First-principles data

PdPt3Te7Se in P1 by SCAN (remark: doubtful: it includes the strain energy of another functional's geometry) -> alloy formation enthalpy from the R-3 parent compounds PdPt3Se8 and PdPt3Te8 0.319 meV atom⁻¹
Pt4Ag in R-3m, neutral Pt vacancy (next to 3 Ag and 9 Pt), 35-atom cell by hybrid DFT (HSE06) -> electronic density of states near the Fermi level (within about 0.4 eV) 0.840 states/eV per atom
Y2Pd6B in R-3m, no. 166, (10-11) face, 9.7 Å thick by hybrid DFT (HSE06) (remark: doubtful: it includes the strain energy of another functional's geometry) -> surface energy σ 1.24 J m-2
SrAg2Al3 in P6/mmm, neutral Xe interstitial, 36-atom cell by DFT (r2SCAN) -> largest displacement magnitude among host-lattice atoms 0.696 Å
Bi2Te3-type In2Te3 in R-3m, no. 166, nanosheet, layer count 1 by r²SCAN+D3(BJ) -> energy of cleavage 0.35 J m-2
VMn2Se3 in Pm, no. 6, neutral vacancy on the Se sublattice (next to 2 Mn and 2 V), 24-atom simulation cell by HISS -> computed largest energy gap near the Fermi level 0.881 eV, computed gap between the highest occupied and lowest unoccupied levels 0.881 eV, total spin moment per cell 0.000 Bohr magnetons, maximum spin magnetic moment on a single atom 4.474 Bohr magnetons
rhombohedral Ba2BiTaO6, Na incorporated on the Ba sublattice, 1 out of 6 by hybrid DFT (HSE06) -> computed largest energy gap near the Fermi level 2.842 eV, computed gap between the highest occupied and lowest unoccupied levels 0.667 eV, total spin moment per cell 1 Bohr magnetons, maximum spin magnetic moment on a single atom 0.176 Bohr magnetons; vs lab value: Ba2BiTaO6 (R-3): band gap = 3.2 eV (film, 40 nm, optical absorption)
Ir2Rh3Co5 in P3m1, no. 156 by MACE-MPA-0 (machine-learned potential) -> heat of formation 0.07 eV/atom